DFT results

With GGA-PBEsol, we obtain for Cd3HgS2Te2 (Pmm2) a D_calc of 6.064 g/cc, an average nearest-neighbour interatomic distance of 2.646 Å, a lattice parameter a of 4.390 Å, a unit cell dimension b of 4.394 Å, a c lattice constant of 12.17 Å and a mean Hg-site bond distance (CN = 4) of 2.689 Å.
With r2SCAN meta-GGA, we obtain for Al₄BAs₄Sb (No. 160) a D_calc of 4.006 g/cc, an average nearest-neighbour interatomic distance of 2.375 Å, a lattice parameter a of 3.973 Å, a c lattice constant of 49.13 Å and a mean Al-site bond distance (CN = 4) of 2.479 Å.
In experiments on Ba3Nb2O8 (R-3m), a = 6.048, c = 21.289 Å (diffraction). Calculations on palmierite-type Ba₃Nb₂O₈ with HSE06 hybrid DFT yield a D_calc of 5.308 g/cc, an average nearest-neighbour interatomic distance of 2.019 Å, a lattice parameter a of 6.093 Å, a c lattice constant of 21.19 Å and an average Ba-site bond length (first coordination sphere) of 2.726 Å.
When LiGaSe2 (Pna21) is measured, the density is 4.24 g/cm³ (single crystal, calculated from X-ray cell). Calculations on LiGaSe2 (P4/nmm) (Pccm order with 0% unlike pairs) with r²SCAN+D3(BJ) yield a D_calc of 5.005 g/cc, an average nearest-neighbour interatomic distance of 2.577 Å, a lattice parameter a of 4.496 Å and a c lattice constant of 7.700 Å.
With r²SCAN+D3(BJ), we obtain for Bi₃InSe₆ (No. 166) (R3̄m-type order, 0% pairs of dissimilar atoms) a D_calc of 7.193 g/cc, an average nearest-neighbour interatomic distance of 2.849 Å, a lattice parameter a of 4.091 Å and a c lattice constant of 116.2 Å.
Calculations on ordered MnAl₂.₅Ga₀.₅ (No. 55) with GGA-PBEsol (remark: not the ground state) yield a D_calc of 4.688 g/cc, an average nearest-neighbour interatomic distance of 2.666 Å, a lattice parameter a of 5.413 Å, a unit cell dimension b of 10.81 Å, a c lattice constant of 3.809 Å and a mean Al-site bond distance (CN = 12) of 2.701 Å.
With r2SCAN meta-GGA, we obtain for Ti₄Mn (No. 87) a D_calc of 5.248 g/cc, an average nearest-neighbour interatomic distance of 2.542 Å, a lattice parameter a of 7.182 Å, a c lattice constant of 3.023 Å and a mean Ti-site bond distance (CN = 14) of 2.934 Å.
As measured, SnS (orthorhombic, Pnma) has a density of 5.08 g/cm³. Calculations on SnS (tin(II) sulfide) (No. 194) with GGA-PBEsol yield a D_calc of 5.271 g/cc, an average nearest-neighbour interatomic distance of 2.888 Å, a lattice parameter a of 3.874 Å, a c lattice constant of 7.309 Å and a minimum nearest-neighbour distance for Sn of 2.888 Å.
Calculations on YLuC3N6 (R3) with HSE06 hybrid DFT yield a D_calc of 3.670 g/cc, an average nearest-neighbour interatomic distance of 1.418 Å, a lattice parameter a of 6.344 Å, a c lattice constant of 14.95 Å and a mean Y-site bond distance (CN = 6) of 2.359 Å.
Calculations on BaSr₃Zr₄O₁₂ (No. 111) with HSE06 hybrid DFT yield a D_calc of 5.637 g/cc, an average nearest-neighbour interatomic distance of 2.203 Å, a lattice parameter a of 5.809 Å, a c lattice constant of 8.356 Å and a mean Ba-site bond distance (CN = 4) of 2.729 Å.
Calculations on Ag₂TiS₂Te (No. 36) with HSE06 hybrid DFT yield a D_calc of 4.895 g/cc, an average nearest-neighbour interatomic distance of 2.401 Å, a lattice parameter a of 11.90 Å, a unit cell dimension b of 7.335 Å, a c lattice constant of 7.079 Å and a mean Ti-site bond distance (CN = 2) of 2.208 Å.
With r2SCAN meta-GGA, we obtain for In2Al3N3P2 (R3m) a D_calc of 4.315 g/cc, an average nearest-neighbour interatomic distance of 2.068 Å, a lattice parameter a of 3.515 Å, a c lattice constant of 44.72 Å and an average In-site bond length (first coordination sphere) of 2.161 Å.
Calculations on C₂₆H₁₆Se₂ (No. 13) with r²SCAN+D3(BJ) yield a D_calc of 1.726 g/cc, an average nearest-neighbour interatomic distance of 1.190 Å, a lattice parameter a of 18.86 Å, a unit cell dimension b of 6.233 Å, a c lattice constant of 8.149 Å and a lattice parameter β (conventional cell) of 102.4 °.
With GGA-PBEsol, we obtain for CoPd (No. 221) a D_calc of 10.62 g/cc, an average nearest-neighbour interatomic distance of 2.561 Å, a lattice parameter a of 2.957 Å and a mean Pd-site bond distance (CN = 8) of 2.561 Å.
With r2SCAN meta-GGA, we obtain for ordered Cd₀.₅Hg₀.₅Te (No. 123) a D_calc of 8.350 g/cc, an average nearest-neighbour interatomic distance of 3.037 Å, a lattice parameter a of 4.313 Å, a c lattice constant of 6.074 Å and a mean Te-site bond distance (CN = 6) of 3.046 Å.
With r2SCAN meta-GGA, we obtain for Cu₂MgGeS₂Te₂ (No. 5) a D_calc of 4.809 g/cc, an average nearest-neighbour interatomic distance of 2.390 Å, a lattice parameter a of 12.46 Å, a unit cell dimension b of 5.791 Å, a c lattice constant of 5.801 Å and a lattice parameter β (conventional cell) of 116.3 °.
Calculations on BeSc2SiN4 (I-42m) with r2SCAN meta-GGA yield a D_calc of 3.334 g/cc, an average nearest-neighbour interatomic distance of 1.868 Å, a lattice parameter a of 4.476 Å, a c lattice constant of 9.102 Å and a mean Sc-site bond distance (CN = 4) of 2.067 Å.
As measured, VF4 (P21/c) has a density of 3.15 g/cm³ (293 K, pyknometry). Calculations on VF4 (P21/c) (no spin) with r²SCAN+D3(BJ) yield a D_calc of 3.624 g/cc and an average nearest-neighbour interatomic distance of 1.806 Å.
With r2SCAN meta-GGA, we obtain for Cu₆Se (No. 166) a D_calc of 8.343 g/cc, an average nearest-neighbour interatomic distance of 2.455 Å, a lattice parameter a of 4.035 Å, a c lattice constant of 19.49 Å and a mean Cu-site bond distance (CN = 14) of 2.737 Å.
Calculations on Ni₄IrCu₂ (No. 12) with r2SCAN meta-GGA yield a D_calc of 11.61 g/cc, an average nearest-neighbour interatomic distance of 2.482 Å, a lattice parameter a of 10.81 Å, a unit cell dimension b of 2.559 Å, a c lattice constant of 6.158 Å and a lattice parameter β (conventional cell) of 111.6 °.
Calculations on VSi₂C₃ (No. 36) with r2SCAN meta-GGA yield a D_calc of 3.655 g/cc, an average nearest-neighbour interatomic distance of 1.896 Å, a lattice parameter a of 3.115 Å, a unit cell dimension b of 16.64 Å, a c lattice constant of 5.019 Å and a mean V-site bond distance (CN = 4) of 1.984 Å.
Calculations on Bi5As4Te (Immm) with r2SCAN meta-GGA yield a D_calc of 8.607 g/cc, an average nearest-neighbour interatomic distance of 2.933 Å, a lattice parameter a of 4.170 Å, a unit cell dimension b of 6.074 Å, a c lattice constant of 22.43 Å and a mean Bi-site bond distance (CN = 6) of 3.059 Å.
Calculations on RuAg4Cu5 (P3m1) with GGA-PBEsol yield a D_calc of 10.19 g/cc, an average nearest-neighbour interatomic distance of 2.616 Å, a lattice parameter a of 2.701 Å, a c lattice constant of 21.93 Å and a mean Ru-site bond distance (CN = 12) of 2.712 Å.
With r²SCAN+rVV10, we obtain for Sn₂SiSSe₅ (No. 156) a D_calc of 5.287 g/cc, an average nearest-neighbour interatomic distance of 2.608 Å, a lattice parameter a of 3.681 Å, a c lattice constant of 18.53 Å and a mean Si-site bond distance (CN = 6) of 2.490 Å.